* AlBN2 (P3m1), -3% biaxial strain in the (0001) plane: DFT-PBEsol minimum optical phonon frequency ω_min at the Γ point (imaginary modes negative) 297.2 cm^-1, mean high-frequency relative permittivity 4.976
* wurtzite CuCl (P63mc): DFT (r2SCAN) mean atomic volume 19 Å^3/atom; vs measured: volume 21.25 Å³/atom (diffraction)
* cubic perovskite SnMgO3: DFT-PBE mean atomic volume 13 Å^3/atom
* vanadium tungsten silicide (VW4Si10) (I4/mmm, tetragonal), 8 GPa: DFT-PBE electronic DOS in a window of about ±0.4 eV centered on the Fermi energy 0.203 states/eV per atom
* L12 LaPb3 (Pm-3m): DFT-PBE mean atomic volume 31 Å^3/atom; vs measured: volume 29.52 Å³/atom (diffraction)
* Ge5C (P-62m, hexagonal): DFT (LDA) minimum optical phonon frequency ω_min at the Γ point (imaginary modes negative) 63.22 cm^-1
* magnesium tin oxide (MgSn5O6) (Cm, monoclinic), +1.6% [010] uniaxial strain: HSE06+D3(BJ) theoretical min. direct gap 2.425 eV
* BiCuSeCl2 (Cmcm, orthorhombic), at the lattice parameters of CuBiSCl2: MS2 electron effective mass m* 0.40 m0
* InTe, sheet: r2SCAN+D4+SOC E_vac − E_VBM 5.5 eV
* α-NiS (P6_3/mmc, hexagonal), [1-100] axis strained by +2%, remaining dimensions unchanged: DFT-PBEsol minimum optical phonon frequency ω_min at the Γ point (imaginary modes negative) 69.28 cm^-1
* Ag2Mg3P2S (P4/mmm, tetragonal): PET-OMAD-S (machine-learned potential) mean atomic volume 18 Å^3/atom
* SnGe3Se4 (Cmmm, orthorhombic): DFT (r2SCAN) (remark: doubtful: it includes the strain energy of another functional's geometry) formation energy -0.2 eV/atom
* ZrHfO4 (P21/c): BLYP theoretical min. direct gap 3.804 eV
* gallium aluminum indium antimonide (Ga2AlInSb4) (Pmm2, orthorhombic), +4.5% [010] uniaxial strain: DFT-PBE lattice parameter along the a axis 4.481 Å, b-axis lattice constant 18.89 Å, unit-cell parameter c 6.121 Å, D_calc 4.926 g/cc, average nearest-neighbor distance ⟨d_NN⟩ 2.735 Å, shortest center-to-vertex distance in the Ga coordination polyhedron 2.698 Å
* indium bismuth fluoride (In2BiF) (P4/nmm, tetragonal): PBE+D3(BJ) lattice parameter along the a axis 4.074 Å, unit-cell parameter c 12.28 Å, D_calc 7.454 g/cc, average nearest-neighbor distance ⟨d_NN⟩ 2.803 Å, shortest center-to-vertex distance in the F coordination polyhedron 2.473 Å, d_max from F to its first coordination shell 2.473 Å
* wurtzite AlSb (P63mc), +1% biaxial strain in the (11-20) plane: DFT-PBE (remark: without LO-TO splitting) highest Γ-point phonon frequency 305 cm^-1; vs measured: unstrained AlSb (F-43m): highest zone-centre phonon 319 cm⁻¹ (infrared reststrahlen reflectivity)
* indium gallium antimonide (InGa3Sb4) (Pmm2, orthorhombic), applied [001]–[100] shear of +1.8%: PBE+D3 strain energy per atom 0.988 meV/atom, shear stress τ 0.582 GPa
* Sn3HfO8 (P2): MACE-MPA-0 (machine-learned potential) mean atomic volume 12 Å^3/atom
* Ta7Fe6 (R-3m), spins ferromagnetic: TPSS net magnetization 0.6 μB/atom
* CdSeO4 (F-43m, cubic), 1.5 GPa: DFT (r2SCAN) lattice parameter along the a axis 8.630 Å, D_calc 2.639 g/cc, average nearest-neighbor distance ⟨d_NN⟩ 1.709 Å, ⟨d_NN⟩ (Se site, 4-fold coordination) 1.629 Å
* In3Au5Se4 (C2/m): DFT-PBE D_calc 8.377 g/cc, average nearest-neighbor distance ⟨d_NN⟩ 2.611 Å, lattice parameter along the a axis 16.63 Å, b-axis lattice constant 5.969 Å, β (conventional cell) 94.58 degrees, average distance from the Se site to its first coordination shell 2.499 Å
* lutetium niobium oxide (LuNbO4) (P2_1, monoclinic): DFT-PBEsol electron effective mass m* 2.12 m0
* PbGeO2 (P4/nmm, tetragonal): hybrid DFT (HSE06) theoretical bandgap energy 1.8 eV
* GaAlN2 (P3m1), +2.4% biaxial strain in the (0001) plane, other dimensions held: GW (G0W0@PBE) theoretical min. direct gap 3.825 eV
* zircon-type VGdO4, biaxial ε_∥ = +1%, (001) plane: SevenNet-0 (machine-learned potential) strain energy per atom 1.692 meV/atom, average in-plane normal stress (+ tensile, − compressive) 1.859 GPa
* ZrHfS2Se2, two-dimensional crystal, biaxial in-plane strain ε = +1%: DFT-PBE conduction band minimum below the vacuum level 5.2 eV
* HfWO4 (Cmmm), -1% biaxial strain in the (001) plane: DFT-PBE theoretical bandgap energy 0.0 eV
* HgSnSeTe (Pmm2, orthorhombic), +1.5% [010] uniaxial strain: DFT-PBEsol mean atomic volume 27 Å^3/atom
* cadmium tin oxide (CdSnO2) (P4mm, tetragonal), at the lattice parameters of MgSnO2: r2SCAN+D3(BJ) theoretical min. direct gap 1.232 eV
* TiSnS4 (Imma): MACE-MPA-0 (machine-learned potential) mean atomic volume 22 Å^3/atom
* cubic Ba2BiTaO6 (Fm-3m), -1.5% uniaxial strain along [001]: PET-MAD-S 1.6+D3(BJ) (machine-learned potential) minimum optical phonon frequency ω_min at the Γ point (imaginary modes negative) -151.4 cm^-1
* wurtzite InSb (P6_3mc, hexagonal): DFT-PBE D_calc 5.382 g/cc, average nearest-neighbor distance ⟨d_NN⟩ 2.870 Å, lattice parameter along the a axis 4.678 Å, unit-cell parameter c 7.702 Å, ⟨d_NN⟩ (Sb site, 4-fold coordination) 2.873 Å; vs measured: InSb (F-43m): density 5.76 g/cm³ (single crystal); InSb (P63mc): a = 4.571, c = 7.522 Å (nanostructure, X-ray diffraction)